formula  symmetry  system  functional  remark  result  experimental value
TaNi3Cu3Ga  Pmmm  -2.4% uniaxial strain along [100]  r2SCAN meta-GGA  -  near-Fermi-level density of states (DOS, window half-width ≈ 0.2 eV) 0.940 states/eV per atom  -
BP  Fmm2, No. 42  -  r²SCAN+rVV10  without LO-TO splitting  highest optical phonon frequency at Γ 981 cm^-1  BP (zinc blende, F-43m): highest zone-centre phonon 794 cm⁻¹ (300 K, Raman scattering)
MgCaO2  P3m1  -  MACE-MPA-0 (machine-learned potential)  -  volume 15 Å³ per atom  -
α-quartz SiO2  -  under biaxial strain of +0.75% in the (0001) plane  GGA-PBEsol  -  lattice constant a 4.996 Å; lattice parameter c 5.448 Å; ρ 2.542 g cm⁻³; mean nearest-neighbour distance 1.621 Å; min. Si–1NN distance 1.621 Å; first-shell Si bond distance (max.) 1.624 Å  unstrained SiO2 (quartz, P3121): a = 4.9, c = 5.39 Å; unstrained SiO2 (α-quartz (low quartz), P3121): density 2.65 g/cm³
lead aluminum zirconium oxide PbAl2ZrO6  R32, No. 155  -  DFT-LDA  -  heat of formation -3.0 eV/atom  -
GeTeO4  Cmmm, No. 65  -  GGA-PBEsol  without LO-TO splitting  highest optical phonon frequency at Γ 684 cm^-1  -
Ca3SSe2  P-6m2  -  PET-OMat-S+D3(BJ) (machine-learned potential)  -  G_VRH 33.47 GPa; isotropic Young's modulus in the Voigt–Reuss–Hill (VRH) scheme 83.38 GPa; elastic stiffness constant C11 94.92 GPa; elastic stiffness constant C12 34.50 GPa; elastic stiffness constant C13 29.15 GPa; elastic stiffness constant C33 117.5 GPa  -
lithium tantalum niobium oxide Li2TaNbO6  I4mm, No. 107  (001) biaxial strain, ε_∥ = +1.5%, ε_⊥ = 0  PET-OMat-S+D3(BJ) (machine-learned potential)  -  ΔE vs. the undeformed cell 5.523 meV/atom; half-trace of the in-plane stress tensor (compression negative) 4.658 GPa  -
Mn2Fe3Ni3  Pmm2  -  GGA-PBEsol  doubtful  heat of formation 0.0 eV/atom  -
ReWS3Te  P3m1, No. 156  -  rev-vdW-DF2  -  volume 20 Å³ per atom  -
Cu-In-Sn compound CuInSn  Cm, No. 8  -  SevenNet-l3i5 (machine-learned potential)  doubtful; without LO-TO splitting  highest optical phonon frequency at Γ 162 cm^-1  -
cubic MgTi2O4  -  under 10 GPa  SCAN  -  volume 10 Å³ per atom  -
strontium iron fluoride Sr2Fe7F18  P-1, No. 2  -  PBE+U  -  largest local spin magnetic moment μ_spin 3.780 μB  -
CdCl2-type NiCl2  -  under biaxial strain of +1% in the (0001) plane  HSE06 hybrid DFT  -  magnetic moment per atom 0.7 μB/atom  -
TiSiO4  P2  +3% shear strain between [100] and [001]  GGA-PBEsol  doubtful  m_e* 4.92 m_0  -
SnSi2Ge3  P3m1, No. 156  uniaxial strain ε = -0.5% along [1-100]  GFN1-xTB (tight binding)  -  ΔE vs. the undeformed cell 0.188 meV/atom; longitudinal stress in uniaxial tension (+) or compression (−) -0.367 GPa  -
yttrium ruthenium silicide YRu2Si2  I4/mmm, No. 139  under 12 GPa  GGA-PBEsol  -  lattice constant a 4.057 Å; lattice parameter c 9.277 Å; ρ 7.553 g cm⁻³; mean nearest-neighbour distance 2.472 Å; min. Si–1NN distance 2.320 Å; first-shell Si bond distance (max.) 2.385 Å  YRu2Si2 (ThCr2Si2-type body-centered tetragonal, I4/mmm) at ambient pressure: a = 4.158, c = 9.546 Å (quoted experimental structure)
4H-Ge  P63/mmc, No. 194  under biaxial strain of +0.75% in the (0001) plane  DFT-LDA  -  ΔE vs. the undeformed cell 1.341 meV/atom; half-trace of the in-plane stress tensor (compression negative) 1.253 GPa  -
Sb2S3  R-3m, No. 166  under biaxial strain of +1.2% in the (0001) plane  PET-OMat-S+D3(BJ) (machine-learned potential)  without LO-TO splitting  highest optical phonon frequency at Γ 275 cm^-1  -
GaAlSb2  R3m  -  DFT-LDA  -  K_0 56 GPa  -
Ti2HfCN2  Imm2  -  GGA-PBE  -  near-Fermi-level density of states (DOS, window half-width ≈ 0.2 eV) 0.375 states/eV per atom  -
4H-SiC  P63mc, No. 186  -  SCAN  doubtful: it includes the strain energy of another functional's geometry  heat of formation -0.3 eV/atom  formation enthalpy -66.6 kJ/mol (4H)
B2 NiGa  -  -  GGA-PBE  -  near-Fermi-level density of states (DOS, window half-width ≈ 0.2 eV) 0.446 states/eV per atom; Fermi-surface average of v_F 7.110 10⁵ m/s; Drude plasma energy ħω_p averaged over directions 7.264 eV; direction-averaged resistivity scaling figure of merit (ρ_0λ) 7.071 10⁻¹⁶ Ω m²  -
Mo3ReS6Se2  P3m1, No. 156  (0001) biaxial strain, ε_∥ = +4.5%, ε_⊥ = 0  PBE+D3(BJ)  doubtful  near-Fermi-level density of states (DOS, window half-width ≈ 0.4 eV) 0.290 states/eV per atom  -